Simulation summary

In the lab, undoped ZnSnO3 (R3c) shows a band gap of 3.4 eV. When Nb substituting for Sn in LiNbO3-type ZnSnO3 (R3c) (25% Nb) is calculated with B1WC (remark: doubtful: the moment doesn't fit the electron count, so bands are partly filled on this k-mesh), the calculated widest gap near the Fermi level is 3.044 eV, the calculated gap between filled and empty levels is 0.000 eV, the net spin moment of the cell is 0.749 μB and the largest spin moment on one atom is 0.538 μB.
In the lab, ZnSiP2 (chalcopyrite, I-42d) shows a band gap of 2.1 eV (earlier experiments on single crystals). We ran DFT-HSE06 on Sn substituting for Si in chalcopyrite ZnSiP2 (I-42d) (10% Sn) and found that its calculated widest gap near the Fermi level is 2.026 eV and its calculated gap between filled and empty levels is 2.026 eV.
We ran DFT-PBEsol on VMoF6 (vanadium molybdenum fluoride) (R-3, rhombohedral) (remark: doubtful) and found that its calculated widest gap near the Fermi level is 0.496 eV.
We ran TM on I substituting for Cl (ICl) in CsAgBr2Cl (I4/mmm, tetragonal) (1 in 6) and found that its calculated widest gap near the Fermi level is 2.014 eV and its calculated gap between filled and empty levels is 0.000 eV.
We ran DFT-HSE06 on a neutral Al-site vacancy (VAl) (site 6 of 8) in Al8As7Sb (Cm, monoclinic) (32-atom cell) and found that its calculated widest gap near the Fermi level is 1.332 eV and its calculated gap between filled and empty levels is 0.000 eV.
When MgHgCdTe3 (magnesium mercury cadmium telluride) (P3m1, trigonal) is calculated with DFT-r2SCAN, the calculated widest gap near the Fermi level is 0.677 eV and the calculated gap between filled and empty levels is 0.677 eV.
We ran PBEsol+SOC on LaCoN3 (lanthanum cobalt nitride) (C2/m, monoclinic) and found that its calculated widest gap near the Fermi level is 0.395 eV and its calculated gap between filled and empty levels is 0.395 eV.
When neutral antisite Sb on the As sublattice (SbAs) (site 5 of 5) in InAl5As5Sb (Cm, monoclinic) (36-atom cell) is calculated with HISS, the calculated widest gap near the Fermi level is 1.947 eV and the calculated gap between filled and empty levels is 1.947 eV.
When Cl substituting for Br (ClBr) in ScBi2S4Br (C2/m, monoclinic) (1 in 6) is calculated with HSE12s (remark: doubtful: the step to a band edge, which was taken from another method's bands, may not hold here), the calculated widest gap near the Fermi level is 2.814 eV and the calculated gap between filled and empty levels is 2.814 eV.
Measurements on undoped AgAlS2 (chalcopyrite, I-42d) find a band gap of 3.13 eV. We ran HISS on W substituting for Ag (WAg) in chalcopyrite silver aluminum sulfide (I-42d, tetragonal) (1 in 8) (remark: doubtful) and found that its calculated widest gap near the Fermi level is 0.947 eV.
We ran DFT-HSE06 on B substituting for C in monoclinic BaCO3 (P21/m) (1 in 8) and found that its calculated widest gap near the Fermi level is 4.244 eV, its calculated gap between filled and empty levels is 2.056 eV, its net spin moment of the cell is 1 μB and its largest spin moment on one atom is 0.364 μB.
When a neutral Ba vacancy (8-fold site) in Ba3CrO5 (I4/mcm) (36-atom cell) is calculated with DFT-HSE06 (remark: doubtful), the calculated widest gap near the Fermi level is 1.133 eV.
Experiment gives undoped MgO (Fm-3m) a band gap of 7.7 eV (direct, optical). When P substituting for O (PO) (site 2 of 3) in magnesium oxide (MgO) (Ibam, orthorhombic) (1 in 24) is calculated with DFT-HSE06 (remark: doubtful), the calculated widest gap near the Fermi level is 1.675 eV.
Measurements on undoped In2O3 (corundum type, R-3c) find a band gap of 3.0 eV (approximate). We ran DFT-PBEsol on Li substituting for In in corundum-type In2O3 (R-3c) (25% Li) and found that its calculated widest gap near the Fermi level is 2.040 eV and its calculated gap between filled and empty levels is 0.000 eV.
We ran DFT-HSE06 on a neutral Cd-on-Mg antisite in MgCdZn2O4 (P2/m) (32-atom cell) and found that its calculated widest gap near the Fermi level is 2.116 eV and its calculated gap between filled and empty levels is 2.116 eV.
When Li substituting for Be (LiBe) (site 1 of 2) in BeAs2 (beryllium arsenide) (C2/c, monoclinic) (4.17% Li) is calculated with DFT-HSE06, the calculated widest gap near the Fermi level is 0.867 eV and the calculated gap between filled and empty levels is 0.000 eV.
We ran DFT-HSE06 on Ag3AsS4 (Pmn21) (remark: doubtful) and found that its calculated widest gap near the Fermi level is 1.564 eV.
We ran rVV10 on MnC6N6H8O2 (C2/m) and found that its calculated widest gap near the Fermi level is 1.780 eV and its calculated gap between filled and empty levels is 1.780 eV.
When Sr3MnN3 (strontium manganese nitride) (Cmcm, orthorhombic) is calculated with CAM-B3LYP, the calculated widest gap near the Fermi level is 4.384 eV, the calculated gap between filled and empty levels is 4.384 eV and the largest spin moment on one atom is 1.796 μB.
We ran DFT-HSE06 on W substituting for Ta (WTa) in K4Ta3NbO12 (potassium tantalum niobium oxide) (Im-3m, cubic) (1 in 6) and found that its calculated widest gap near the Fermi level is 2.676 eV and its calculated gap between filled and empty levels is 0.000 eV.
When the Cs-Na-Pb compound Cs3NaPb4 (P21/m, monoclinic) is calculated with DFT-HSE06, the calculated widest gap near the Fermi level is 0.931 eV and the calculated gap between filled and empty levels is 0.931 eV.
When Y3ScO6 (R-3) is calculated with CAM-B3LYP, the calculated widest gap near the Fermi level is 9.378 eV and the calculated gap between filled and empty levels is 9.378 eV.
When Ti substituting for Sn (TiSn) in stannite-type silver zinc tin sulfide (1 in 4) is calculated with DFT-PBEsol, the calculated widest gap near the Fermi level is 0.498 eV and the calculated gap between filled and empty levels is 0.498 eV.
We ran DD-PBE0 on NaLi2LaBi2 (C2/m) and found that its calculated widest gap near the Fermi level is 0.468 eV and its calculated gap between filled and empty levels is 0.468 eV.
When Cu2HgSiS4 (Pmn21, orthorhombic) is calculated with BLYP, the calculated widest gap near the Fermi level is 0.902 eV and the calculated gap between filled and empty levels is 0.902 eV.
When Se substituting for Ti in tetragonal PbTiO3 (P4mm) (1 in 8) is calculated with PBE0, the calculated widest gap near the Fermi level is 4.101 eV and the calculated gap between filled and empty levels is 4.101 eV.
We ran DD-r²SCANH on Ga substituting for B (GaB) in Ag2AlBS4 (I-4, tetragonal) (1 in 5) and found that its calculated widest gap near the Fermi level is 3.561 eV and its calculated gap between filled and empty levels is 3.561 eV.
When Ruddlesden-Popper Ba2ZrO4 (I4/mmm) is calculated with DD-RSH-CAM, the calculated widest gap near the Fermi level is 5.949 eV and the calculated gap between filled and empty levels is 5.949 eV.
We ran DFT-PBEsol on a neutral Cr-on-Sc antisite in ScZnCrO4 (Imma) (28-atom cell) and found that its calculated widest gap near the Fermi level is 1.202 eV and its calculated gap between filled and empty levels is 1.202 eV.
We ran DFT-PBEsol on Sb substituting for P (8-fold site) in Sr2HgP2 (Cmc21) (1 in 12) and found that its calculated widest gap near the Fermi level is 0.338 eV and its calculated gap between filled and empty levels is 0.338 eV.
When Fe substituting for In (FeIn) (site 1 of 3) in In7Te10 (indium telluride) (R32, rhombohedral) (1 in 14) is calculated with PBE0 (remark: doubtful), the calculated widest gap near the Fermi level is 1.259 eV.
When Ge substituting for As (site 1 of 2) in Be2Si2PAs3 (C2) (4.17% Ge) is calculated with DFT-HSE06, the calculated widest gap near the Fermi level is 1.382 eV and the calculated gap between filled and empty levels is 0.000 eV.